Computed values

lanthanum metaborate (P21/c, #14) was studied in DFT-r2SCAN, where its bulk modulus equals 183 GPa.

Within DFT-r2SCAN, Na8Si7O18 (R-3m, #166) is found to have a bulk modulus of 131 GPa.

Within DFT-r2SCAN, the Zr-Ni-Al compound Zr4Ni3Al16 (P4/mmm, #123) is found to have a bulk modulus of 118 GPa.

Cu2HfSe3 (copper hafnium selenide) (C2/m, #12) was studied in DFT-r2SCAN, where its bulk modulus equals 54 GPa.

Within r²SCAN+U, La5FeRe3O16 (P-1) is found to have a bulk modulus of 149 GPa.

Ta2OsB2 (tantalum osmium boride) (P4/mnc, #128) was studied in DFT-r2SCAN, where its bulk modulus equals 322 GPa.

C29H29NO8S2 (P1, #1) was studied in r²SCAN+rVV10, where its bulk modulus equals 12 GPa.

Within r²SCAN+rVV10, trichloroethane (Pnma, #62) is found to have a bulk modulus of 9 GPa.

ordered Sr0.5Ca0.5IrSi (P4mm, #99) was studied in DFT-r2SCAN, where its bulk modulus equals 48 GPa.

Within DFT-r2SCAN, Ga3AlP4 (I-42m) is found to have a bulk modulus of 89 GPa.

Within DFT-r2SCAN, YCuAu (P-6m2) is found to have a bulk modulus of 97 GPa.

C7H7ClN2 (Cc, #9) was studied in r²SCAN+rVV10, where its bulk modulus equals 17 GPa.

Within r²SCAN+rVV10, Ba6P3N (R-3, #148) is found to have a bulk modulus of 28 GPa.

the Mg-Pd-In compound Mg5Pd4In (P4/mmm, #123) was studied in DFT-r2SCAN, where its bulk modulus equals 81 GPa.

Within DFT-r2SCAN, Mg2PtGe (P21/m) is found to have a bulk modulus of 80 GPa.

Within r²SCAN+rVV10, 3R-molybdenum disulfide is found to have a bulk modulus of 58 GPa. In the lab, it shows a bulk modulus of 49 GPa (3-layer polytype, powder, 300 K, synchrotron X-ray diffraction).

Within DFT-r2SCAN, strontium nitride (Ia-3, #206) is found to have a bulk modulus of 55 GPa.

Hf3VP4 (hafnium vanadium phosphide) (P3m1, #156) was studied in DFT-r2SCAN, where its bulk modulus equals 134 GPa.

Within DFT-r2SCAN, Ca2Sc2Sn2O (calcium scandium tin oxide) (I4/mmm, #139) is found to have a bulk modulus of 64 GPa.

Within DFT-r2SCAN, BiCuMo2O8 (bismuth copper molybdenum oxide) (P1, #1) is found to have a bulk modulus of 86 GPa.

Within r²SCAN+rVV10, C12H12Br2CdN2 (C2/c, #15) is found to have a bulk modulus of 17 GPa.

GdCOB (Cm, #8) was studied in DFT-r2SCAN, where its bulk modulus equals 108 GPa.

Within DFT-r2SCAN, pyrite-type manganese disulfide is found to have a bulk modulus of 66 GPa. When MnS2 (Pa-3) is measured, the bulk modulus is 76 GPa (hauerite, static compression).

Zn2Ga5Al4 (P-1) was studied in DFT-r2SCAN, where its bulk modulus equals 72 GPa.

Within r²SCAN+rVV10, Rb2AuAs (rubidium gold arsenide) (Cmcm, #63) is found to have a bulk modulus of 22 GPa.

Within DFT-r2SCAN, ScRuGe (P-62m) is found to have a bulk modulus of 160 GPa.

Within DFT-r2SCAN, barium sulfate (P21/c, #14) is found to have a bulk modulus of 58 GPa. Experiment gives BaSO4 (barite, Pnma) a bulk modulus of 58.8 GPa (single crystal, 298 K, Reuss value from single-crystal elastic constants).

BaLaGa (P4/nmm) was studied in DFT-r2SCAN, where its bulk modulus equals 25 GPa.

Within DFT-r2SCAN, GdOs2Si2 (gadolinium osmium silicide) (I4/mmm, #139) is found to have a bulk modulus of 171 GPa.

Within r²SCAN+rVV10, La6SiP2S3 (C2/m) is found to have a bulk modulus of 77 GPa.

Within r²SCAN+rVV10, Sr6Sb3O2 (I4/mmm) is found to have a bulk modulus of 45 GPa.

Within r²SCAN+rVV10, BaIn2Te4 (P4/nbm) is found to have a bulk modulus of 24 GPa.